First-principles data

r2SCAN+rVV10 gives Cs2PdBr4 [I4/mmm] (no spin) a crystal density of 4.03 g/cm3 and an E_coh of 3.07 eV/atom.
r2SCAN+U predicts that NiFe3MoO8 [Cm] has an average volume per atom of 12 Å³/atom.
DFT-PBE gives hexagonal Sc3Zr2Sb3 [P63/mcm] an E_f of -0.8 eV/atom.
r2SCAN+U gives rhombohedral La2CoAlO6 [R-3] a calculated electronic band gap of 2.7 eV.
DFT-HSE06 gives monoclinic NaMnMoN3 [Cc] an E_f of -0.4 eV/atom.
Experiment gives TbH2 (Fm-3m) a volume of 12.03 Å³/atom (diffraction). DFT-PBE predicts that cubic terbium dihydride has an average volume per atom of 12 Å³/atom.
DFT-r2SCAN predicts that rhombohedral Cs2BaSnF6 [R3] has an average volume per atom of 22 Å³/atom.
DFT-r2SCAN predicts that MnAs2 [I4/mcm] has a crystal density of 7.26 g/cm3 and an E_coh of 2.96 eV/atom.